DFT results

gold copper iodide AuCuI2 in P3m1, (11-20) slab, 8.9-Å-thick slab
functional: PBE
theoretical E_g: 1.87 eV

SiAsPO7 in P21
functional: HSE06
theoretical E_g: 5.17 eV

Sn2Ge4Se3Te3 in Cm
functional: HSE06@PBE
theoretical E_g: 0.46 eV

trilithium nitride (Li3N) in P6/mmm, (10-10) slab, 12.5-Å-thick slab
functional: r2SCAN
theoretical E_g: 1.19 eV
lab value: bulk Li3N (P6/mmm): band gap 2.2 eV (300 K)

MoSeTe in P-3m1, sheet, 1 monolayer
functional: PBEsol
theoretical E_g: 1.34 eV

Mn-Au compound Mn2Au5 in C2/m, (1 0 0) slab, 4.5-Å-thick slab
functional: PBEsol
theoretical E_g: 0.00 eV

MgGa2O4 in R3m
functional: PBEsol
theoretical E_g: 2.51 eV

Nb in Im-3m, (110) surface, 18.5 Å film
functional: WC
theoretical E_g: 0.00 eV
lab value: bulk Nb (Im-3m): band gap 0 eV (a metal, no gap)

ordered AlP0.25As0.75 in Cm
functional: rSCAN
theoretical E_g: 2.06 eV

Ta3Ge2Si4(0 0 1) slab in C222, 19.9-Å-thick slab
functional: PBEsol
theoretical E_g: 0.00 eV

rock-salt BaTe in Fm-3m
functional: PBE
theoretical E_g: 1.61 eV

ordered BaZr0.5Ti0.5O3 in Fm-3m
functional: PBE0
theoretical E_g: 4.48 eV
lab value: BaZr0.5Ti0.5O3 (alloy, Pm-3m): band gap 3.3 eV (diffuse reflectance)

Sb2Ge3O9 in P63/m
functional: r²SCAN+rVV10
theoretical E_g: 3.53 eV

ordered Sn0.5Si0.5O2(1 0 0) slab in P-421m, 9.1-Å-thick slab
functional: PBE
theoretical E_g: 1.84 eV

orthorhombic ZnSiN2 in Pna21, (100) surface, 13.1 Å film
functional: HSE06@PBE
theoretical E_g: 3.53 eV

SiSSe in P3m1, sheet, 3 layers
functional: PBE+D3(BJ)
theoretical E_g: 0.18 eV